Computed values

formula  space group  system  theory  remark  result  experimental value
trigonal silver phosphate (Ag3PO4)  P-3m1  -  DFT (PBEsol)  without LO-TO splitting  highest phonon wavenumber at q = 0 (without LO–TO splitting) 975 1/cm  -
Pt4S3Se5  P3m1  +3% biaxial strain in the (0001) plane  rVV10  -  lowest zone-center optical phonon frequency (negative if imaginary) 26.66 1/cm  -
CdSiF6  R-3  on the lattice of HgSiF6  DFT (PBEsol)  -  εs 5.6  -
trigonal Ga2 Hg2 S3 Te1  P3m1  under 1 GPa pressure  optB88-vdW  -  cell volume per atom 26.0 Å³/atom  -
trigonal O8 Pb1 S2 Sr1  P-3m1  -  DFT (PBEsol)  -  elastic Debye temperature θD 261.1 K  -
B8 aluminum arsenide  -  +1.2% isotropic strain within the (0001) plane  optB88-vdW  -  electronic DOS in a window of about ±0.2 eV centered on the Fermi energy 0.204 states/eV per atom; ⟨vF⟩ 6.530 10⁵ m/s; energy difference ΔE with respect to the unstrained lattice 2.025 meV atom⁻¹; average in-plane normal stress (+ tensile, − compressive) 1.548 GPa  -
tetragonal Ag1 Cd1  I41/amd  -  HSE06 hybrid DFT  -  calculated VBM–CBM gap 0.00 eV  Ag1 Cd1 (Pm-3m): band gap 0 eV (metallic, no gap)
Nb2AlC  R3m  -  PET-OMat-S (machine-learned potential)  -  enthalpy of formation -0.53 eV per atom  -
trigonal S1 Zr2  P-3m1  -  DFT-LDA  -  electronic DOS in a window of about ±0.2 eV centered on the Fermi energy 0.493 states/eV per atom; ⟨vF⟩ 3.282 10⁵ m/s  -
tetragonal cadmium diphosphide (CdP2)  I4122  -  r2SCAN meta-GGA  -  ρ_calc 4.303 g/cm3; mean nearest-neighbour distance 2.345 Å; cell length a 7.750 Å; lattice constant c 4.481 Å; P–neighbour distance averaged over the 4 closest atoms 2.417 Å  a = 7.683, c = 4.46 Å (X-ray diffraction); CdP2 (tetragonal): density 4.19 g/cm³
D03 Fe3Ga  Fm-3m  under 6 GPa pressure  HSE06 hybrid DFT  -  lowest zone-center optical phonon frequency (negative if imaginary) 193.9 1/cm  -
Zr2CuSn  P4/mmm  -  DFT (PBEsol)  -  cell volume per atom 19.0 Å³/atom  -
monoclinic B1 K1 Mg1 O3  C2/c  -  DFT-LDA  -  cell volume per atom 11.0 Å³/atom  B1 K1 Mg1 O3 (P213): volume 13.30 Å³/atom (295 K, diffraction)
orthorhombic Ga3 Ti1 V2  Cmmm  -2.4% uniaxial strain parallel to [010]  DFT (PBEsol)  -  electronic DOS in a window of about ±0.2 eV centered on the Fermi energy 0.533 states/eV per atom; energy difference ΔE with respect to the unstrained lattice 2.425 meV atom⁻¹; applied uniaxial stress (σ > 0 for tension) -2.238 GPa  -
orthorhombic Cu1 Hf4 Li1  Cmmm  -  DFT-LDA  -  electronic DOS in a window of about ±0.2 eV centered on the Fermi energy 0.576 states/eV per atom  -
tetragonal Ag4 Co1 Ni1  P4/mmm  -  DFT (PBEsol)  -  transverse wave speed cT in a polycrystalline solid 2.119 km s⁻¹; elastic Debye temperature θD 290.4 K  -